DFT results

Calculations on Si incorporated on the B sublattice (site 1 of 2) in trigonal boron nitride (space group P3m1) (+1% biaxial strain in the (0001) plane, 1/18 doping) with rev-vdW-DF2 yield a cell parameter a of 2.536 Å, a c-axis length of 6.787 Å, a ⟨d_NN⟩ (dopant site, 3-fold coordination) of 1.705 Å and an atomic volume change ΔΩ/Ω_0 of 4.764 %.

With r2SCAN0, we obtain for tetragonal Be2SeS (space group P-4m2) (remark: doubtful: it includes the strain energy of another functional's geometry) a formation energy referenced to the F-43m phases of BeSe and BeS of 15.78 meV atom⁻¹.

Calculations on a neutral O vacancy (next to 1 Hf and 1 Zr) in Hf3ZrO8 (space group I-42m) (24-atom cell, from the pure elements) with DFT (PBEsol) yield an E_form of 6.2 eV.

With PET-OMat-S (machine-learned potential), we obtain for monoclinic rubidium fluorosulfite (space group P21/m) a V/N of 21 Å3/atom. Experiment gives it a volume of 19.46 Å³/atom (diffraction).

Calculations on the orthorhombic K5Cl3Br2(100) surface (space group Immm) (thickness t = 4.5 Å) with DFT (PBEsol) yield a mean nearest-neighbour distance of 2.978 Å, a height difference between the highest and lowest nuclei in the film of 2.497 Å and a shortest nearest-neighbor distance of 2.935 Å.

Calculations on the (100) surface of BaZnAsF (space group P4/nmm) (6.3 Å film) with DFT (PBEsol) yield an electron affinity of 2.9 eV.

Calculations on rhombohedral AlInSe3 (space group R3c) with PET-OMat-S+D3(BJ) (machine-learned potential) (remark: without LO-TO splitting) yield a maximum zone-center phonon frequency (no LO-TO splitting) of 292 cm⁻¹.

With DFT (PBE), we obtain for W incorporated on the Ta sublattice in rhombohedral NbTaLi2O6 (space group R3) (1 out of 4) a substitution energy E_sub of 3.3 eV.